{"compound": "CaMnAsH", "space_group": "R3̄m", "method": "DFT (r2SCAN)", "largest local moment [μ_B]": 4.02, "saturation magnetization [T]": 0.00, "E(lowest non-FM order) − E(FM) [meV per magnetic atom]": -326}
{"compound": "NbWO₃Cl₄", "space_group": "Cm", "method": "r2SCAN+rVV10", "remark": "the magnetic order is undecided", "largest local moment [μ_B]": 0.34, "saturation magnetization [T]": 0.06, "unsigned degree of spin polarisation at EF [%]": 100, "E(lowest non-FM order) − E(FM) [meV per magnetic atom]": 0.0}
{"compound": "KNi₃PbS₂", "space_group": "R3̄m", "method": "DFT (r2SCAN)", "remark": "the magnetic order is undecided", "largest local moment [μ_B]": 0.40, "saturation magnetization [T]": 0.08, "unsigned degree of spin polarisation at EF [%]": 94, "E(lowest non-FM order) − E(FM) [meV per magnetic atom]": 0.0}
{"compound": "LuTaC", "space_group": "P3m1", "method": "r2SCAN+rVV10", "largest local moment [μ_B]": 0.05, "saturation magnetization [T]": 0.09, "unsigned degree of spin polarisation at EF [%]": 71, "E(lowest non-FM order) − E(FM) [meV per magnetic atom]": 11.8}
{"compound": "CsBaNiGa", "space_group": "Cmcm", "method": "DFT (r2SCAN)", "largest local moment [μ_B]": 0.05, "saturation magnetization [T]": 0.02, "unsigned degree of spin polarisation at EF [%]": 27}
{"compound": "YbNi", "space_group": "Pm3̄m", "method": "r2SCAN+rVV10", "largest local moment [μ_B]": 0.43, "saturation magnetization [T]": 0.00, "unsigned degree of spin polarisation at EF [%]": 0.0, "E(lowest non-FM order) − E(FM) [meV per magnetic atom]": -23}
{"compound": "infinite-layer SrFeO₂", "method": "r2SCAN+rVV10", "largest local moment [μ_B]": 3.29, "saturation magnetization [T]": 0.00, "E(lowest non-FM order) − E(FM) [meV per magnetic atom]": -135, "observed": "ordered moment 3.6 μB (for Fe, at 10 K, by neutron diffraction, on a powder)"}
{"compound": "FeNiPtGe", "space_group": "Pmmm", "method": "DFT (r2SCAN)", "largest local moment [μ_B]": 3.00, "saturation magnetization [T]": 0.00, "unsigned degree of spin polarisation at EF [%]": 0.0, "E(lowest non-FM order) − E(FM) [meV per magnetic atom]": -90.3}
{"compound": "NiF3", "space_group": "C2/c", "method": "r2SCAN+U", "largest local moment [μ_B]": 1.00, "saturation magnetization [T]": 0.27, "unsigned degree of spin polarisation at EF [%]": 100}
{"compound": "MnFe₂Pd", "space_group": "Fm3̄m", "method": "DFT (r2SCAN)", "largest local moment [μ_B]": 3.48, "saturation magnetization [T]": 2.20, "unsigned degree of spin polarisation at EF [%]": 65, "E(lowest non-FM order) − E(FM) [meV per magnetic atom]": 22}
{"compound": "FeRuSi", "space_group": "P3̄m1", "method": "DFT (PBE)", "largest local moment [μ_B]": 2.91, "saturation magnetization [T]": 0.68, "unsigned degree of spin polarisation at EF [%]": 2, "E(lowest non-FM order) − E(FM) [meV per magnetic atom]": 10}
{"compound": "MgMnI₅", "space_group": "Cm", "method": "r2SCAN+rVV10", "largest local moment [μ_B]": 4.27, "saturation magnetization [T]": 0.19, "unsigned degree of spin polarisation at EF [%]": 95, "E(lowest non-FM order) − E(FM) [meV per magnetic atom]": 16}
{"compound": "Ba₂ThMn₂As₄", "space_group": "C2/m", "method": "hybrid DFT (HSE06)", "largest local moment [μ_B]": 4.27, "saturation magnetization [T]": 0.00, "E(lowest non-FM order) − E(FM) [meV per magnetic atom]": -151}
{"compound": "cubic perovskite KCoF₃", "method": "r2SCAN+U", "largest local moment [μ_B]": 2.63, "saturation magnetization [T]": 0.00, "E(lowest non-FM order) − E(FM) [meV per magnetic atom]": -45, "observed": "ordered moment 3.3 μB (perovskite, for Co)"}
{"compound": "Re2BeAlSi2", "space_group": "Amm2", "method": "DFT (r2SCAN)", "remark": "the magnetic order is undecided", "largest local moment [μ_B]": 0.10, "saturation magnetization [T]": 0.04, "unsigned degree of spin polarisation at EF [%]": 9, "E(lowest non-FM order) − E(FM) [meV per magnetic atom]": 0.4}
{"compound": "LiNpSiO₅", "space_group": "Cc", "method": "DFT (r2SCAN)", "remark": "the magnetic order is undecided", "largest local moment [μ_B]": 1.80, "saturation magnetization [T]": 0.21, "E(lowest non-FM order) − E(FM) [meV per magnetic atom]": 1}
{"compound": "CrPSe₃", "space_group": "C2/m", "method": "r2SCAN+rVV10", "largest local moment [μ_B]": 3.10, "saturation magnetization [T]": 0.34, "unsigned degree of spin polarisation at EF [%]": 40, "E(lowest non-FM order) − E(FM) [meV per magnetic atom]": 6}
{"compound": "Ti₂Sb", "space_group": "I4/mmm", "method": "DFT (r2SCAN)", "largest local moment [μ_B]": 0.58, "saturation magnetization [T]": 0.00, "unsigned degree of spin polarisation at EF [%]": 0.0, "E(lowest non-FM order) − E(FM) [meV per magnetic atom]": -14}
{"compound": "Sr₅Ni₂Se₃", "space_group": "Cmmm", "method": "DFT (r2SCAN)", "largest local moment [μ_B]": 0.68, "saturation magnetization [T]": 0.00, "E(lowest non-FM order) − E(FM) [meV per magnetic atom]": -18}
{"compound": "RaGa₂H", "space_group": "P3m1", "method": "r2SCAN+rVV10", "largest local moment [μ_B]": 0.16, "saturation magnetization [T]": 0.00, "unsigned degree of spin polarisation at EF [%]": 0.0, "E(lowest non-FM order) − E(FM) [meV per magnetic atom]": -23}
{"compound": "Mn₄Se₃S", "space_group": "P4̄3m", "method": "r2SCAN+rVV10", "largest local moment [μ_B]": 4.14, "saturation magnetization [T]": 0.00, "E(lowest non-FM order) − E(FM) [meV per magnetic atom]": -165}
{"compound": "Cs₂MnVBr₆", "space_group": "Fm3̄m", "method": "r2SCAN+U+rVV10", "largest local moment [μ_B]": 4.55, "saturation magnetization [T]": 0.31, "E(lowest non-FM order) − E(FM) [meV per magnetic atom]": 5}
{"compound": "FeNiSb4", "space_group": "P2/m", "method": "DFT (r2SCAN)", "largest local moment [μ_B]": 1.47, "saturation magnetization [T]": 0.00, "unsigned degree of spin polarisation at EF [%]": 0.0, "E(lowest non-FM order) − E(FM) [meV per magnetic atom]": -14}
{"compound": "La₂FePdO₆", "space_group": "C2/m", "method": "DFT (r2SCAN)", "remark": "the magnetic order is undecided", "largest local moment [μ_B]": 3.67, "saturation magnetization [T]": 0.37, "E(lowest non-FM order) − E(FM) [meV per magnetic atom]": 0.0}